Calculated properties

K3NaMo2O8 (P-3m1) | DFT-r2SCAN | volume per atom: 17 Å³/atom [lab value: K3NaMo2O8 (C2/c): volume 17.14 Å³/atom (290 K, diffraction)]
rhombohedral CuGaW2O6 (R3, rhombohedral) | DFT-PBEsol | volume per atom: 10 Å³/atom